According to hybrid DFT (HSE06), NaMnCl3 (R-3) (+3% biaxial strain in the (11-20) plane) (remark: without LO-TO splitting) has a highest zone-center phonon of 232 cm⁻¹.

At the DFT (r2SCAN) level, HgZnSe2 (P3m1) (remark: without LO-TO splitting) shows a highest zone-center phonon of 223 cm⁻¹.

According to DFT-PBEsol, Sc2HfIr2 (P-3m1) ([11-20] axis strained uniaxially by +1.5%) (remark: without LO-TO splitting) has a highest zone-center phonon of 257 cm⁻¹.

According to SevenNet-0 (machine-learned potential), SrMgSi (P42/mmc) (remark: without LO-TO splitting) has a highest zone-center phonon of 274 cm⁻¹.

At the PET-OMAD-S (machine-learned potential) level, Zr2InAlC (P4/mmm) (remark: without LO-TO splitting) shows a highest zone-center phonon of 758 cm⁻¹.

According to rVV10, RbTaSI4 (C2) (remark: without LO-TO splitting) has a highest zone-center phonon of 428 cm⁻¹.

According to hybrid DFT (HSE06), Ti2NbNi (P4/mmm) (remark: without LO-TO splitting) has a highest zone-center phonon of 291 cm⁻¹.

At the DFT-PBEsol level, RbAlSi (P63/mmc) (remark: without LO-TO splitting) shows a highest zone-center phonon of 438 cm⁻¹.

At the HSE12 level, Ba2TaO4 (I4/mmm) (at 2 GPa) (remark: without LO-TO splitting) shows a highest zone-center phonon of 555 cm⁻¹.

At the DFT-PBEsol level, Na2S5 (sodium pentasulfide) (C2/m) (remark: without LO-TO splitting) shows a highest zone-center phonon of 469 cm⁻¹. As measured, Na2S5 (Pnma) has a highest zone-centre phonon of 488 cm⁻¹ (powder, Raman).

According to MACE-MPA-0+D3(BJ) (machine-learned potential), Cd2GeSiN4 (I-4) (remark: without LO-TO splitting) has a highest zone-center phonon of 799 cm⁻¹.

According to PET-OMat-S (machine-learned potential), Ga2B4As3Sb3 (P3m1) ((0001) biaxial strain, ε_∥ = +2%, ε_⊥ = 0) (remark: without LO-TO splitting) has a highest zone-center phonon of 622 cm⁻¹.

According to DFT-PBEsol, Ca4Pd4ZnHg (C2/m) (remark: without LO-TO splitting) has a highest zone-center phonon of 221 cm⁻¹.

At the DFT-PBEsol level, AlBNP (Pmc21) (remark: without LO-TO splitting) shows a highest zone-center phonon of 888 cm⁻¹.

According to PET-OMat-S (machine-learned potential), RhPt2Sn (P4/mmm) (+2.4% uniaxial strain along [110], other dimensions held) (remark: without LO-TO splitting) has a highest zone-center phonon of 175 cm⁻¹.

At the DFT (r2SCAN) level, MnPSe (Pmn21) (remark: without LO-TO splitting) shows a highest zone-center phonon of 422 cm⁻¹.

According to PET-OMAD-S (machine-learned potential), ScGe (scandium monogermanide) (Cmcm) (remark: without LO-TO splitting) has a highest zone-center phonon of 268 cm⁻¹.

At the DFT-PBEsol level, Na2Li2HfO4 (C2/m) (remark: without LO-TO splitting) shows a highest zone-center phonon of 628 cm⁻¹.

At the DFT (LDA) level, RbSnAs (P3m1) (remark: without LO-TO splitting) shows a highest zone-center phonon of 213 cm⁻¹.

At the DFT (r2SCAN) level, CaTlSbBr2Cl4 (C2) (+3% uniaxial strain along [001], other dimensions held) (remark: without LO-TO splitting) shows a highest zone-center phonon of 235 cm⁻¹.

At the MACE-MPA-0 (machine-learned potential) level, Mg2CdZnO4 (R-3m) (remark: without LO-TO splitting) shows a highest zone-center phonon of 558 cm⁻¹.

At the DFT-PBEsol level, Ti2Ru4NiAl3 (P4mm) (remark: without LO-TO splitting) shows a highest zone-center phonon of 382 cm⁻¹.

At the DFT-PBEsol level, WAs2 (tungsten diarsenide) (C2/m) ([010] axis strained uniaxially by +2%) (remark: without LO-TO splitting) shows a highest zone-center phonon of 293 cm⁻¹.

At the MACE-MPA-0 (machine-learned potential) level, TiTe (I41md) (on the lattice of HfTe) (remark: without LO-TO splitting) shows a highest zone-center phonon of 161 cm⁻¹.